We ran PBE on trigonal YScInN₃(112̄0) (P3m1) (6.7 Å slab) and found that its electron affinity is 2.92 eV.

We ran PBE on tetragonal PdPb₂ (I4/mcm) and found that its lattice constant a is 7.017 Å, its lattice parameter c is 5.940 Å, its crystallographic density Dx is 11.83 g cm⁻³, its nearest-neighbor distance averaged over all atoms is 3.002 Å and its min. internuclear distance is 2.970 Å. When it is measured, a = 6.84, c = 5.82 Å (CuAl2 type (C16)).

We ran PBEsol on P_S (site 1 of 2) in trigonal Mg₆S₂Se₃Te (P3m1) (on 1 of 6 sublattice sites) (remark: doubtful: the moment doesn't fit the electron count, so bands are partly filled on this k-mesh) and found that its total spin magnetic moment of the cell is 0.556 μB and its maximum local spin moment is 0.142 μB.

When Nd_La in anti-ThCr2Si2-type La₂BiO₂ (on 1 of 10 sublattice sites) is calculated with PBEsol, the total spin magnetic moment of the cell is 3.063 μB and the maximum local spin moment is 2.897 μB.

We ran r2SCAN on Bi_Pb in cubic PbGe (F4̄3m) (Bi doping level: 12.5%) and found that its electronic density of states near the Fermi level (within about 0.4 eV) is 0.187 states/eV per atom.

When As_Te in trigonal ordered HfS₀.₅SeTe₀.₅ (P3m1) (on 1 of 4 sublattice sites) is calculated with optB88-vdW (remark: doubtful: the average over energy may be far from the value at the Fermi level itself, and can even change the other way), the electronic density of states near the Fermi level (within about 0.4 eV) is 0.178 states/eV per atom.

We ran PBEsol on a neutral As-on-Ga antisite in Ga2AlAs3 (Imm2) (30-atom cell) and found that its mean outward relaxation of the nearest neighbours around the defect is 0.125 Å and its maximum host-atom displacement is 0.136 Å.

When rhombohedral Li₄SrP₂(101̄0) (R3̄m) (6.1 Å slab) is calculated with PBEsol (remark: doubtful: the gap is so narrow that the bands may be crossed or inverted), the theoretical electronic band gap is 0.11 eV.

We ran PET-OMAD-S+D3(BJ) (machine-learned potential) on Al5InP6 (Cm) and found that its elastic Debye temperature θD is 443.7 K.

We ran PBE on monoclinic ordered GaP₀.₅As₀.₅(001) (C2/m) (13.6 Å slab) and found that its nearest-neighbor distance averaged over all atoms is 2.386 Å, its vertical distance between the film's topmost and bottommost nuclei is 13.40 Å and its min. internuclear distance is 2.202 Å.

When neutral Vac_Sn (site 2 of 2) in monoclinic ordered Sn₀.₇₅Ge₀.₂₅O₂ (C2/m) (simulation box of 36 atoms) is calculated with PBEsol, the total spin magnetic moment of the cell is 3.93 μB and the maximum local spin moment is 0.482 μB.

We ran LDA on a sheet of InSbTe3 (R3m) (3 layers) (remark: doubtful) and found that its electronic density of states near the Fermi level (within about 0.2 eV) is 0.169 states/eV per atom.

We ran PBEsol on rhombohedral V₂O₃ and found that its net magnetic moment μ is 0.44 Bohr magnetons per atom.

We ran HSE03 on a 2D sheet of SnPt₂S₆ and found that its ionization potential (IP) is 6.62 eV.

We ran PBE on F_O (next to 2 Hf and 1 Ti) in tetragonal ordered Hf₀.₅Ti₀.₅O₂ (I4̄m2) (on 1 of 20 sublattice sites) and found that its ΔE_sub is 0.18 eV.

When triclinic Ga₁₀AlSbP₁₂ (P1) is calculated with PBEsol+D3 (remark: doubtful: the gap is so narrow that the bands may be inverted), the mh* (harmonic average over directions) is 0.793 mₑ.

When neutral Vac_As in trigonal SrMn₂As₂ (P3̄m1) (-1.6% biaxial epitaxial strain on (0001) (ordered-phase indexing), 30-atom simulation cell) is calculated with rSCAN (remark: doubtful), the electronic density of states near the Fermi level (within about 0.4 eV) is 0.230 states/eV per atom and the near-EF spin polarization is 7.08 %.

When neutral Vac_Si (site 1 of 7) in triclinic ordered Sn₀.₀₆₂₅Si₀.₄₃₇₅Ge₀.₅ (P1) (32-site supercell, all Δμ = 0 relative to the elemental phases) is calculated with PBEsol (remark: doubtful: it includes the strain energy of another functional's geometry), the formation energy E_f is 2.03 eV.

We ran LDA on cubic Li₃Sb(111) (Pm3̄m) (11.8 Å slab) and found that its specific surface energy is 0.49 J/m^2.

When a 2D sheet of ordered NbSe₁.₂₅S₀.₇₅ is calculated with PBEsol (remark: doubtful: the cell and its end members may not have kept one structure), the ΔE_mix vs. isostructural 2D NbS₂ and 2D NbSe₂ is -6.555 meV per atom.

When a 2D sheet of trigonal CoCl₂ (P3̄m1) (3L) is calculated with LDA (VWN)+U, the net magnetic moment μ is 1.00 Bohr magnetons per atom.

When orthorhombic ordered Sn₀.₂₅Si₀.₇₅ (Fmm2) is calculated with HSE06, the theoretical electronic band gap is 0.62 eV.

We ran PBEsol on monoclinic In₃AuSn(010) (Cm) (5.2 Å slab) and found that its E_vac − EF is 4.23 eV.

We ran LDA (VWN) on Y3Ag3Pb2Si (P-62m) (remark: doubtful: the average over energy may be far from the value at the Fermi level itself, and can even change the other way) and found that its electronic density of states near the Fermi level (within about 0.4 eV) is 0.262 states/eV per atom.

We ran MACE-MPA-0+D3(BJ) (machine-learned potential) on cubic Ca₃NSb (Pm3̄m) and found that its average volume per atom is 22.1 Å³/atom. When it is measured, the volume is 22.87 Å³/atom (diffraction).

When the (001) surface of OsSe2 (Pa-3) (5.9 Å film) is calculated with PET-OMat-S (machine-learned potential), the specific surface energy is 1.04 J/m^2.

We ran MACE-MPA-0+D3(BJ) (machine-learned potential) on a 2D sheet of monoclinic GeP (C2/m) (1 ML) and found that its formation enthalpy is 0.12 eV/atom.

We ran PBEsol on GaSb-I and found that its average volume per atom is 28.5 Å³/atom.

We ran PBEsol on orthorhombic TaW(110) (Cmme) (9.2 Å slab) and found that its E_vac − EF is 4.11 eV.

When monoclinic Ge₂BiSbTe₄Se (Cm) is calculated with r2SCANh (remark: doubtful: it includes the strain energy of another functional's geometry), the mixing enthalpy with respect to Cm Ge₂BiSbTe₅ and Cm Ge₂BiSbSe₅ is -0.852 meV per atom.

We ran LDA on diamond-cubic Ge(001) (4.3 Å layer with hydrogen surface passivation) (remark: doubtful: it includes the strain energy of another functional's geometry) and found that its surface energy referenced to the bulk and molecular H₂ is 0.354 J/m^2.

We ran r2SCAN on SrC₂-I(110) (14.6 Å slab) and found that its ionization potential (IP) is 4.84 eV.